First-principles data

MgIn$_{2}$SiO$_{6}$ (P-6m2, hexagonal) by DFT-PBE → atomic volume 12 Å^3/atom
Na$_{2}$LiGa$_{3}$S$_{3}$Se$_{3}$ (P31c, trigonal) by SevenNet-l3i5 (machine-learned potential) → atomic volume 20 Å^3/atom
Hf$_{2}$ZrS$_{6}$ (P-3m1, trigonal) by CHGNet 0.3.0+D3(BJ) (machine-learned potential) → atomic volume 22 Å^3/atom
GaInSb$_{2}$ (P3m1, trigonal), (0001)-plane biaxial strain: -2% by DFT (LDA) → atomic volume 30 Å^3/atom
Ba$_{2}$PVO$_{6}$ (P4/mmm, tetragonal) by DFT-PBE → atomic volume 12 Å^3/atom
rock-salt BaS by DFT-PBEsol → atomic volume 32 Å^3/atom; vs experiment: volume 32.58 Å³/atom (diffraction)
Cd2SeTe (R-3m), -1.2% uniaxial strain along [0001] by PET-OMAD-S (machine-learned potential) → atomic volume 25 Å^3/atom
GaAlNP (Pmm2, orthorhombic) by SCAN → atomic volume 15 Å^3/atom
In5As2Sb3 (R3m) by PET-OMat-S (machine-learned potential) → atomic volume 34 Å^3/atom
HgZn$_{2}$PSb (P4mm, tetragonal) by DFT (LDA) (remark: doubtful: it relaxed to a cell whose proportions differ from the given one's by over 8%) → atomic volume 21 Å^3/atom
WNbS$_{3}$Te (P-6m2, hexagonal), -1.6% [11-20] uniaxial strain by PBE+D3(BJ) → atomic volume 19 Å^3/atom
PdNiAuZn (P4/nmm, tetragonal) by DFT-PBEsol → atomic volume 14 Å^3/atom
Sn$_{2}$Si$_{3}$CGe$_{4}$ (R3m, rhombohedral), at a pressure of 4 GPa by GFN1-xTB (tight binding) → atomic volume 21 Å^3/atom
CaMgPt3O8 (R3m) by SevenNet-0 (machine-learned potential) → atomic volume 13 Å^3/atom
HfPtS2Te2 (Pm), +1% biaxial strain in the (001) plane by rev-vdW-DF2 → atomic volume 24 Å^3/atom
BaCaHfTiO$_{6}$ (I-4, tetragonal), (001)-plane biaxial strain: -3% by MACE-MPA-0 (machine-learned potential) → atomic volume 13 Å^3/atom